DFT results

Compound; Space group; Theory; Volume per atom [Å³ per atom]; measured
Ga6As3P2Sb; Cm; MACE-MPA-0 (machine-learned potential); 23.6; -
Cs2WBr6; Fm-3m; AM05; 34.6; volume = 34.34 Å³/atom (diffraction)
Sn4InSr; Immm, orthorhombic; PET-OMAD-S (machine-learned potential); 28.1; -
Zr2Lu2O7; C2/m, monoclinic; SevenNet-0 (machine-learned potential); 16.1; -